Simulation summary

Task: estimate the HSE06@PBE result for a (100)-oriented alpha-NaN3 surface (11.8 Å film).
Answer: calculated direct gap E_g,dir 5.480 eV

Q: What does DFT-LDA give for a (11-20)-oriented ordered In0.4Ga0.4Al0.2As surface in R3m, #160 (4.1 Å film)?
A: The calculated direct gap E_g,dir is 1.763 eV.

Task: estimate the DFT (PBEsol) result for the (111) surface of cubic SrF2 in Fm-3m (6.6 Å film).
Answer: calculated direct gap E_g,dir 6.486 eV

Task: estimate the HSE06@PBE result for a (11-20)-oriented ordered Cd0.5Zn0.5S surface in R3m, #160 (5.9 Å film).
Answer: calculated direct gap E_g,dir 3.027 eV

When bulk MgGeO3 (Pbca) is measured, the optical gap is 5.68 eV (polycrystal, 295 K, diffuse reflectance).
Task: estimate the DFT (PBEsol) result for a (0001)-oriented MgGeO3 ilmenite surface (9.2 Å film).
Answer: calculated direct gap E_g,dir 3.960 eV

Q: What does DFT (PBEsol) give for the (001) surface of Ir2SbAsS2 in P21 (5.9 Å film)?
A: The calculated direct gap E_g,dir is 0.477 eV.

Task: estimate the r2SCAN meta-GGA result for a (010)-oriented Cd2Hg3ZnTe6 surface in Cm, #8 (20.2 Å film).
Answer: calculated direct gap E_g,dir 1.022 eV

Measurements on Cd0.5Zn0.5Se (alloy, F-43m) find a band gap of 2.1 eV (experimental value quoted from Adachi's 2009 compilation).
Task: estimate the HSE06@PBE result for ordered Cd0.5Zn0.5Se in R3m, #160.
Answer: calculated direct gap E_g,dir 1.595 eV

Experimentally, Bi2Te3 (R-3m) has a smallest direct gap of 0.18 eV.
Q: What does DFT-LDA give for Bi2Te3 in R-3m?
A: The calculated direct gap E_g,dir is 0.194 eV.

Experiment gives bulk AlP (zincblende, F-43m) a smallest direct gap of 3.63 eV (at zone centre, extrapolated to 0 K).
Q: What does HSE06@PBE give for a (110)-oriented B3 AlP surface (7.7 Å film)?
A: The calculated direct gap E_g,dir is 2.553 eV.

Q: What does DFT (PBE) give for a (110)-oriented ordered Sc0.6Al0.4N surface in C2/m, #12 (11.6 Å film)?
A: The calculated direct gap E_g,dir is 0.841 eV.

Task: estimate the vdW-DF result for MgZnTe2 in P3m1.
Answer: calculated direct gap E_g,dir 1.616 eV

Task: estimate the PBE0@PBE result for ordered In0.5Al0.5P0.25As0.75 in Cm, #8.
Answer: calculated direct gap E_g,dir 2.242 eV

Task: estimate the PBE+D3(BJ) result for a sheet of Hg2GeO4 in Fddd (1 layer).
Answer: calculated direct gap E_g,dir 2.658 eV

Task: estimate the HSE06@PBE result for a (010)-oriented ordered Hf0.5Zr0.5O2 surface in Pc, #7 (5.0 Å film).
Answer: calculated direct gap E_g,dir 5.287 eV

Q: What does r2SCAN meta-GGA give for ordered Sc0.75Al0.25N in R-3m, #166?
A: The calculated direct gap E_g,dir is 1.911 eV.

Task: estimate the PBE0@PBE result for a (11-20)-oriented ordered ZnS0.75Te0.25 surface in P3m1, #156 (9.8 Å film).
Answer: calculated direct gap E_g,dir 3.300 eV

Q: What does HSE03 give for a (11-20) surface slab of CdS (about 8 Å thick)?
A: The calculated direct gap E_g,dir is 2.624 eV.

Task: estimate the HSE06@PBE result for a (100)-oriented ordered Ga0.2Al0.8P surface in I-4, #82 (4.3 Å film).
Answer: calculated direct gap E_g,dir 1.275 eV

When bulk Ga2O3 (α (corundum), R-3c) is measured, the smallest direct gap is 5.3 eV.
Q: What does HSE06@PBE give for a (0001)-oriented alpha-Ga2O3 surface (6.7 Å film)?
A: The calculated direct gap E_g,dir is 4.991 eV.

When bulk InGaO3 (β-Ga2O3 type, C2/m) is measured, the band gap is 3.3 eV (approximate).
Q: What does HSE06@PBE give for a (10-10)-oriented InGaO3 II surface (11.5 Å film)?
A: The calculated direct gap E_g,dir is 2.687 eV.

In experiments on bulk SiC (cubic, F-43m), the smallest direct gap is 6.0 eV (300 K).
Task: estimate the PBE+D3 result for a (11-20)-oriented wurtzite SiC surface (9.2 Å film, hydrogen-capped).
Answer: calculated direct gap E_g,dir 2.834 eV

Task: estimate the HSE06@PBE result for a (11-20)-oriented CaHCl surface in P6_3/mmc, #194 (3.8 Å film).
Answer: calculated direct gap E_g,dir 4.612 eV

Measurements on MgTa2O6 (P42/mnm) find a band gap of 4.28 eV (absorption edge in optical transmission).
Task: estimate the revTPSS result for MgTa2O6 in P4_2/mnm, #136.
Answer: calculated direct gap E_g,dir 3.075 eV